Computed values

Compound, Symmetry, Case, Method, Remark, Result, expt.
W2TiVO8, Cm, -, GGA-PBEsol, doubtful: it relaxed to a cell whose proportions differ from the given one's by over 8%, volume 11 Å³/atom, -
W2TiRuO8, Pm, +1% equibiaxial strain in (001), PET-OMAD-S (machine-learned potential), -, volume 11 Å³/atom, -
RbZn2BO3Br2, R32, -, GGA-PBE, -, calculated band gap 3.6 eV, optical gap = 5.79 eV (UV absorption edge)
HfN, P63/mmc, -, GGA-PBEsol, doubtful: it includes the strain energy of another functional's geometry, energy relative to the rocksalt structure 27.25 meV/atom, -
La2ScMo, Pmm2, -, MACE-MPA-0 (machine-learned potential), doubtful: it relaxed to a cell whose proportions differ from the given one's by over 8%, volume 26 Å³/atom, -
CdSnGe2O7, C2, -2.4% equibiaxial strain in (001), GGA-PBEsol, -, volume 13 Å³/atom, -
SrCaF4, R-3m, +1.5% biaxial strain in the (0001) plane, GGA-PBEsol, without LO-TO splitting, top optical phonon 324 cm-1, -
ZrTiO4, P-4m2, P = 6 GPa, rigid-ion Morse (force field), -, volume 11 Å³/atom, -
InGaP2, P3m1, +0.8% biaxial strain in the (0001) plane, GGA-PBE, -, strain normal to the (0001) plane -0.335 %, -
Zr2W, Cmmm, -, GGA-PBE, doubtful: it includes the strain energy of another functional's geometry, energy of formation 0.2 eV/atom, -
Ba2SnPbO6, P4/mmm, P = 12 GPa, GGA-PBEsol, -, volume 14 Å³/atom, -
orthorhombic PdS2, -, -, rVV10, -, volume 20 Å³/atom, volume = 18.99 Å³/atom (diffraction)
rhombohedral LaAlO3, -, -0.8% equibiaxial strain in (0001), optB88-vdW, -, volume 11 Å³/atom, unstrained LaAlO3 (R-3c): volume = 11.05 Å³/atom (diffraction)
B2 RuAl, -, -, DFT-LDA, without LO-TO splitting, top optical phonon 325 cm-1, -
wurtzite CdS, P63mc, -1% equibiaxial strain in (0001), GGA-PBE, -, volume 26 Å³/atom, unstrained CdS (P63mc): volume = 25.12 Å³/atom (diffraction)
Ba4PdO6, R-3c, -, GGA-PBE, doubtful, mean electron mass 2.41 m_e, -
PtNi3GeSi3, Pm, -, PET-OMat-S (machine-learned potential), -, energy of formation -0.5 eV/atom, -
TiWNb2Co8, P3m1, -, SevenNet-0 (machine-learned potential), -, elastic constant C44 33.93 GPa; Poisson's ratio (Hill average) 0.392; longitudinal speed of sound in a polycrystal 5.319 km/s; transverse speed of sound in a polycrystal 2.242 km/s; elastic Debye temperature 325.5 K, -
ZrTa, Cmmm, -, EAM (force field), -, bulk modulus 148 GPa, -
Mn, Fm-3m, -, revPBE, -, density of states within about 0.2 eV of the Fermi level 1.512 states/eV per atom; mean Fermi velocity 3.935 10⁵ m/s, -
Ta8C5, R-3m, -, MACE-MPA-0 (machine-learned potential), -, energy of formation -0.6 eV/atom, -
WNbO4, Cmmm, -, GGA-PBE, doubtful, mean distance from the Nb site to its 6 nearest neighbours 2.071 Å, -
SnCdSeTe, R3m, -, rVV10, -, mean Fermi velocity 4.591 10⁵ m/s, -
Si5GeN8, Cc, -, r²SCAN, -, mean electron mass 0.50 m_e, -
In4P3As, Amm2, "ε_[001] = -2%, uniaxial", MACE-MPA-0 (machine-learned potential), -, "energy relative to the unstrained cell 1.494 meV/atom; uniaxial stress, positive in tension -0.838 GPa", -
AgAl5S8, F-43m, -, HSE, -, calculated smallest direct gap 2.321 eV, -
B13Ge2, R-3m, -, r²SCAN, -, density of states within about 0.4 eV of the Fermi level 0.134 states/eV per atom, -
YCrO3, Pnma, +3% equibiaxial strain in (001), GGA-PBEsol, not the ground state, lattice constant a 5.691 Å; lattice constant b 7.715 Å; lattice constant c 5.044 Å; density 5.665 g/cm³; mean distance to the nearest neighbour 2.040 Å; shortest distance from O to its first shell of neighbours 1.987 Å, "YCrO3 (orthorhombically distorted perovskite, Pnma): a = 5.243, b = 5.524, c = 7.536 Å (single crystal, Pbnm setting, X-ray diffraction, on the paper's own axes); unstrained YCrO3 (perovskite, Pnma): density = 5.746 g/cm³ (from unit-cell volume)"
Li2CdSnS4, I-42m, -, PBEsol+D3, -, elastic constant C13 37.10 GPa; elastic constant C33 46.17 GPa; elastic constant C44 20.76 GPa; Poisson's ratio (Hill average) 0.342; longitudinal speed of sound in a polycrystal 4.310 km/s; transverse speed of sound in a polycrystal 2.110 km/s, -
B2 RhFe, Pm-3m, -, AM05, -, net moment 2.1 μB/atom, "saturation moment per atom = 1.85 μB (CsCl-type, polycrystal, 52.0 at.% Rh; high-temperature ferromagnetic phase, extrapolated to 0 K, magnetization)"
MgZnTe2, P3m1, -, r²SCAN, doubtful: it includes the strain energy of another functional's geometry, energy of formation -0.8 eV/atom, -
Ga2PAs, P3m1, +3% [11-20]/[1-100] shear strain, PET-OMat-S+D3(BJ) (machine-learned potential), -, lowest optical phonon at the zone centre (negative if imaginary) 56.65 cm⁻¹, -